Simulation summary

DFT-PBE predicts that a sheet of PbO (on the lattice of SnO) has an electron affinity (EA) of 1.84 eV.
MACE-MPA-0 (machine-learned potential) gives rock-salt HgTe [Fm-3m] (started as P3121) (remark: doubtful: the cell's symmetry or starting geometry may have kept it from a lower structure) a Hill-averaged shear modulus GH of 13.95 GPa, an aggregate Young's modulus Y (VRH) of 37.93 GPa, a c11 of 68.03 GPa, a c12 of 33.56 GPa and a c44 of 12.10 GPa. In the lab, HgTe (F-43m) shows a shear modulus of 14.7 GPa and a Young's modulus of 39.4 GPa (290 K, Hill average from single-crystal stiffnesses).
DFT-PBEsol gives MgCdB2C2 [Pmm2] an E_form of 0.31 eV per atom.
DFT-PBE predicts that Sm2Ni3Sn [P63/mmc] has an atomic volume of 18.1 Å^3/atom.
SevenNet-l3i5 (machine-learned potential) predicts that scandium copper aluminum oxide (ScCu2AlO4) [C2/m] (under biaxial strain of +1.5% in the (001) plane) has a strain energy per atom of 4.600 meV/atom and a mean biaxial stress (tension positive) of 4.208 GPa.
optB88-vdW gives barium zirconium ruthenium oxide (Ba2ZrRuO6) [Fm-3m] (remark: doubtful: it includes the strain energy of another functional's geometry) an E_form of -2.96 eV per atom.
PET-OMat-S (machine-learned potential) predicts that rock-salt GeC [Fm-3m] (-1.5% biaxial strain in the (001) plane) has an atomic volume of 10.3 Å^3/atom.
PET-OMat-S (machine-learned potential) gives IrNi3GeSi3 [Pm] a lowest zone-center optical phonon frequency (negative if imaginary) of 115.3 cm⁻¹.